DFT results

crystal  symmetry  system  theory  result  experiment
MgHg₃RhNi  C2/m  at 4 GPa  r2SCAN  a 5.766 Å; unit-cell edge length b 9.029 Å; c-axis length 5.178 Å; crystal density 11.36 g cm⁻³; avg. NN distance rNN 2.619 Å; shortest center-to-vertex distance in the Ni coordination polyhedron 2.589 Å  -
Y₆AlGaSe₄  C2/m  +1% biaxial strain in the (001) plane  r2SCAN  a 7.154 Å; unit-cell edge length b 12.89 Å; c-axis length 7.043 Å; crystal density 5.204 g cm⁻³; avg. NN distance rNN 2.911 Å; shortest center-to-vertex distance in the Al coordination polyhedron 2.940 Å  -
CdHg₃S₂Te₂  R3m  -  r2SCAN  a 4.418 Å; c-axis length 43.36 Å; crystal density 7.024 g cm⁻³; avg. NN distance rNN 2.656 Å  -
Zr₂As  I4/mmm  -  r2SCAN  a 3.943 Å; c-axis length 15.22 Å; crystal density 7.223 g cm⁻³; avg. NN distance rNN 2.784 Å; shortest center-to-vertex distance in the Zr coordination polyhedron 2.782 Å; longest Zr–X distance (X = first-shell neighbor) 2.881 Å  -
brownmillerite-type Sr₂In₂O₅  -  -2.4% biaxial strain in the (100) plane  r2SCAN  a 16.27 Å; unit-cell edge length b 5.921 Å; c-axis length 5.697 Å; crystal density 5.868 g cm⁻³; avg. NN distance rNN 2.148 Å; shortest center-to-vertex distance in the In coordination polyhedron 2.026 Å  Sr2In2O5 (Ima2): a = 15.84, b = 6.049, c = 5.81 Å (diffraction, on the paper's own axes)
Lu₂C₃N₆  R3̄c  -  r2SCAN  a 6.269 Å; c-axis length 29.46 Å; crystal density 4.671 g cm⁻³; avg. NN distance rNN 1.413 Å; shortest center-to-vertex distance in the N coordination polyhedron 1.221 Å; longest N–X distance (X = first-shell neighbor) 1.221 Å  a = 6.267, c = 29.367 Å (293 K, diffraction)
BaMg2O3  Immm  at 2 GPa  r2SCAN  a 3.576 Å; unit-cell edge length b 4.144 Å; c-axis length 10.49 Å; crystal density 4.996 g cm⁻³; avg. NN distance rNN 2.137 Å; shortest center-to-vertex distance in the Mg coordination polyhedron 2.007 Å  -
Nb4AsP3  Cm  -  r2SCAN  a 12.01 Å; unit-cell edge length b 3.357 Å; c-axis length 6.767 Å; crystal density 6.844 g cm⁻³; avg. NN distance rNN 2.550 Å; lattice angle β of the conventional cell 106.3 °  -